{"compound": "TiMoS4", "space_group": "P-6m2", "system": "Hf on the Ti site (Hf(Ti)), substitution level 1/4", "method": "GFN1-xTB (tight binding)", "remark": "doubtful: it relaxed to a cell whose proportions differ from the given one's by over 8%", "density of states within about 0.4 eV of the Fermi energy [states/eV per atom]": 0.428}
{"compound": "Ni3RuGeSi", "space_group": "Pmn21", "method": "DFT (r2SCAN)", "formation enthalpy [eV per atom]": -0.37}
{"compound": "Hf2NbMoN4", "space_group": "P-6m2", "system": "neutral Mo monovacancy (V(Mo)), calculated in a cell of 32 atoms", "method": "DFT-PBE", "density of states within about 0.4 eV of the Fermi energy [states/eV per atom]": 0.395}
{"compound": "Al2In2AsSb3", "space_group": "Cmm2", "method": "DFT (r2SCAN)", "remark": "doubtful: it includes the strain energy of another functional's geometry", "formation enthalpy [eV per atom]": -0.30}
{"compound": "η2-AlCu(100) slab", "system": "15.9 Å thick film", "method": "DFT (r2SCAN)", "density of states within about 0.2 eV of the Fermi energy [states/eV per atom]": 0.207}
{"compound": "IrPdSi2(100) slab", "space_group": "Pmn21", "system": "7.0 Å thick film", "method": "DFT-PBEsol", "specific surface energy [J/m²]": 2.09}
{"compound": "LuBi2O4Cl", "space_group": "P4/mmm", "system": "neutral Bi interstitial (Bi(i)), calculated in a cell of 32 atoms", "method": "DFT (r2SCAN)", "total magnetization of the cell [μB]": 1, "highest spin moment of any atom [μB]": 0.466}
{"compound": "delafossite CuRhO2(10-10) slab", "space_group": "R-3m", "system": "5.4 Å thick film", "method": "DFT-PBE", "average nearest-neighbour interatomic distance [Å]": 1.864, "film thickness t from the outermost nuclear positions [Å]": 4.864, "shortest nearest-neighbor distance [Å]": 1.780}
{"compound": "AlB2", "space_group": "P6/mmm", "system": "(10-11) surface, 12.2 Å film", "method": "WC", "density of states within about 0.2 eV of the Fermi energy [states/eV per atom]": 0.110}
{"compound": "scacchite (MnCl2)", "space_group": "R-3m", "method": "hybrid DFT (HSE06)", "remark": "not the ground state", "highest spin moment of any atom [μB]": 4.574}
{"compound": "w-BN", "space_group": "P63mc", "system": "(11-20) surface, 5.1 Å film", "experimental value": "BN (cubic, F-43m): electron affinity = -0.3 eV", "method": "HSEsol", "conduction band minimum below the vacuum level [eV]": 2.20}
{"compound": "ordered Sn0.5Si0.5O2(010) slab", "space_group": "Cmmm", "system": "6.5 Å thick film", "method": "DFT-PBE", "average nearest-neighbour interatomic distance [Å]": 1.862, "film thickness t from the outermost nuclear positions [Å]": 5.847, "shortest nearest-neighbor distance [Å]": 1.744}
{"compound": "Na3Cl2I", "space_group": "P-3m1", "method": "DFT-PBE", "bulk elastic modulus [GPa]": 20}
{"compound": "MnVO4(100) slab", "space_group": "Cmmm", "system": "12.6 Å thick film", "method": "DFT-PBEsol", "vacuum work function [eV]": 6.24}
{"compound": "brookite TiO2", "space_group": "Pbca", "system": "(010) surface, 9.3 Å film", "experimental value": "TiO2 (brookite, Pbca): mean surface energy = 1 J/m² (calorimetry)", "method": "DFT-PBE", "specific surface energy [J/m²]": 0.80}
{"compound": "Al2AsN(010) slab", "space_group": "Cm", "system": "5.4 Å thick film", "method": "DFT (LDA)", "calculated E_g [eV]": 1.12}
{"compound": "LiHS", "space_group": "Pmc21", "system": "P on the S site (P(S)) (site 1 of 2), substitution level 1/8", "method": "DFT (LDA)", "total magnetization of the cell [μB]": 1, "highest spin moment of any atom [μB]": 0.646}
{"compound": "ZnAl2", "space_group": "P-3m1", "system": "neutral Zn vacancy, 24-atom cell", "method": "DFT-PBEsol", "density of states within about 0.4 eV of the Fermi energy [states/eV per atom]": 0.388}
{"compound": "alpha-ThSi2", "experimental value": "volume = 20.35 Å³/atom (diffraction)", "method": "MACE-MPA-0 (machine-learned potential)", "atomic volume [Å^3/atom]": 20.3}
{"compound": "Cs2Pb2Cl3Br3", "space_group": "Pmmm", "method": "DFT-PBEsol", "formation enthalpy [eV per atom]": -1.47}
{"compound": "ordered Cs0.5Rb0.5O(100) slab", "space_group": "Imm2", "system": "4.2 Å thick film", "method": "HSE06@PBE", "ionization potential (IP) [eV]": 3.18}
{"compound": "CaCrF4", "space_group": "I4/mcm", "system": "neutral Cr monovacancy (V(Cr)), calculated in a cell of 24 atoms", "method": "DFT-PBEsol", "total magnetization of the cell [μB]": 10, "highest spin moment of any atom [μB]": 3.416}
{"compound": "TiSiO4", "space_group": "Cmmm", "method": "DFT-PBEsol", "remark": "without LO-TO splitting", "highest Γ-point phonon frequency [1/cm]": 849}
{"compound": "CaMnSi(100) slab", "space_group": "P4/nmm", "system": "5.9 Å thick film", "method": "DFT-PBE", "density of states within about 0.2 eV of the Fermi energy [states/eV per atom]": 0.696, "spin polarization around the Fermi energy [%]": 1.60, "highest spin moment of any atom [μB]": 2.448}